IrNa4O6Ru (No. 5) | PBE | formation energy -1.28 eV/atom
Mn3FePt5Ni7 (P2) | PET-OMat-S (machine-learned potential) | formation energy -0.23 eV/atom
NiTi2 (No. 225) | PBE (remark: doubtful: it includes the strain energy of another functional's geometry) | formation energy 0.10 eV/atom [experiment: NiTi2 (Fd-3m): formation enthalpy -83.68 kJ/mol, or -0.2891 eV/atom (298 K)]
AsPS4Sb4 (No. 8) | PBEsol | formation energy -0.18 eV/atom
tetragonal STO | SCAN (remark: doubtful: it includes the strain energy of another functional's geometry) | formation energy -3.53 eV/atom [experiment: SrTiO3 (Pm-3m): formation enthalpy -398.9 kcal/mol, or -3.46 eV/atom]
NbO5Sb (No. 9) | PBE | formation energy -2.00 eV/atom
Al2AsP (No. 160) | PBE (remark: doubtful: it includes the strain energy of another functional's geometry) | formation energy -0.55 eV/atom
CdO (F-43m) | PBEsol | formation energy -0.99 eV/atom [experiment: CdO (fcc, Fm-3m): formation enthalpy -258.2 kJ/mol (298 K)]
Ge7Si5 (No. 146) | r²SCAN | formation energy 0.03 eV/atom
HgMgSeTe (No. 160) | PBEsol (remark: doubtful: it includes the strain energy of another functional's geometry) | formation energy -0.58 eV/atom
RhCo2Ni (Pmm2) | PBE | formation energy 0.03 eV/atom
rhombohedral germanium selenide (No. 160), atomically thin sheet, 1-layer | rev-vdW-DF2 | formation energy -0.08 eV/atom
MnP-type PdGe (Pnma) | r2SCAN+rVV10 (remark: doubtful: it includes the strain energy of another functional's geometry) | formation energy -0.44 eV/atom
NbSi6Ta2 (No. 21) | BLYP (remark: doubtful: it includes the strain energy of another functional's geometry) | formation energy -0.14 eV/atom
C3HfTa2 (No. 71) | PET-MAD-S 1.6 (machine-learned potential) | formation energy -0.88 eV/atom
Al3As3In2P2 (No. 44) | PBE+D3 (remark: doubtful: it includes the strain energy of another functional's geometry) | formation energy -0.42 eV/atom
Ag2F5Li3 (No. 71) | r²SCAN (remark: doubtful: it includes the strain energy of another functional's geometry) | formation energy -2.32 eV/atom
rock-salt lanthanum monotelluride | PBEsol | formation energy -1.60 eV/atom [experiment: formation enthalpy -279.2 kJ/mol, or -1.447 eV/atom (298 K, Knudsen effusion mass spectrometry)]
In2TeSe (P63mc) | SevenNet-l3i5+D3(BJ) (machine-learned potential) | formation energy -0.37 eV/atom
MgO4Zn3 (No. 8) | MACE-MPA-0 (machine-learned potential) | formation energy -1.87 eV/atom
P2S8Zn3 (No. 118) | PET-OMat-S (machine-learned potential) | formation energy -0.48 eV/atom
GePt2Si (No. 51) | PBEsol | formation energy -0.53 eV/atom
NiPdSi2 (No. 31) | PET-OMat-S (machine-learned potential) | formation energy -0.45 eV/atom
silica (SiO2) (No. 9) | r²SCAN | formation energy -3.05 eV/atom [experiment: formation enthalpy -907.4 kJ/mol (298.15 K, assessed thermochemical data)]